Crystal	Symmetry	System	Method	Remark	Calculated smallest direct gap [eV]	measured
MgZnO2	P4/mmm	+2.4% biaxial strain in the (110) plane	DFT (r2SCAN)	-	3.381	MgZnO2 (alloy, P63mc): band gap 4.5 eV (film)
Ge3Si	P3m1, trigonal	-4.5% biaxial strain in the (0001) plane, other dimensions held	DFT (r2SCAN)	doubtful: the gap is so narrow that the bands may be crossed or inverted	0.763	-
hexagonal Br3La	-	-	HSE06@PBE	-	5.536	optical gap 5.4 eV (10 K, synchrotron luminescence excitation spectra)
AlBP2	P-4m2, tetragonal	-	optB88-vdW	-	1.015	-
InGaN2	P3m1	on the lattice of InAlN2	DFT (PBEsol)	-	0.420	In0.5Ga0.5N (alloy, wurtzite, P63mc): band gap 1.75 eV (film, 295 K, optical absorption)
quartz (O2Si)	P3121, trigonal	at 8 GPa	HSE06@PBE	-	8.355	O2Si (P42/mnm) at ambient pressure: optical gap 8.75 eV (single crystal, 290 K, optical absorption threshold)
wurtzite ZnTe	P63mc	-	HSE06@PBE	-	2.226	ZnTe (P63mc): band gap 2.3 eV (nanostructure, micro-photoluminescence of single nanowires at room temperature)
rock-salt SrS	Fm-3m	+4.5% biaxial strain in the (111) plane, other dimensions held	HSE06@PBE	-	4.056	unstrained SrS (NaCl structure, Fm-3m): smallest direct gap 4.83 eV (2 K, at X)